* Rb2PoCl6 (I4/m): SG4 minimum optical phonon frequency ω_min at the Γ point (imaginary modes negative) 11.17 cm^-1, direction-averaged optical dielectric constant 3.002, mean long-wavelength refractive index 1.733, signed birefringence (nε − nω) -0.001
* KTlCu4Nb2S8 (Pm), -1% biaxial strain in the (100) plane: r2SCAN direction-averaged optical dielectric constant 5.801, mean long-wavelength refractive index 2.408
* Zr2SnN (R3m): PET-OMat-S (machine-learned potential) ΔHf -1.2 eV per atom
* Cd5ZnSe2Te4 (P3m1): r²SCAN0 calculated direct band gap 2.081 eV
* ordered MoS0.5Se0.5Te (Pm): r²SCAN+rVV10 mean bond length between the Mo site and its 6 nearest neighbours 2.635 angstrom
* KPdO6Br (P312): LDA calculated bandgap energy 1.6 eV
* LiNO3 (R32): PBEsol ΔHf -1.1 eV per atom; vs experimental value: LiNO3 (R-3c): formation enthalpy = -482.9 kJ/mol (298.15 K, National Bureau of Standards evaluation of thermochemical measurements)
* Cs2MgIBr3 (Immm): vdW-DF-C09 hole effective mass (harmonic mean over directions) 0.991 mₑ, ΔE_mix vs. I4/mmm Cs2MgBr4 and I4/mmm Cs2MgI4 35.32 meV per atom
* ordered SrLuCuSe0.5S2.5 (Cm): PET-OMAD-S (machine-learned potential) G_VRH 33.94 GPa, Hill Young's modulus EH 85.20 GPa, highest Γ-point phonon frequency of the simulation cell 297.9 cm^-1, ΔE_mix vs. Cmcm SrLuCuSe3 and Cmcm SrLuCuS3 -3.094 meV per atom, ν_VRH 0.255, isotropic aggregate VP 4.168 km/s
* ordered SrBr0.75Cl1.25 (Pm): WC (remark: doubtful: it includes the strain energy of another functional's geometry) ΔHf -2.4 eV per atom
* WNi3 (I4/mmm): HSE06 bulk modulus B 275 GPa
* AgGaSnO4 (I-4): SevenNet-0 (machine-learned potential) bulk modulus B 54 GPa
* Hf3MnP4 (P3m1): SevenNet-l3i5 (machine-learned potential) bulk modulus B 159 GPa
* Bi3S3O2 (I4/mmm), +2.4% biaxial strain in the (001) plane, other dimensions held: r²SCAN+D4 calculated bandgap energy 0.6 eV
* ordered HgTeSe1.5S0.5 (Cm), +1.5% biaxial strain in the (001) plane: PBEsol+D3(BJ) calculated direct band gap 0.416 eV
* LaCuSb (P-6m2): rev-vdW-DF2 ΔHf -0.8 eV per atom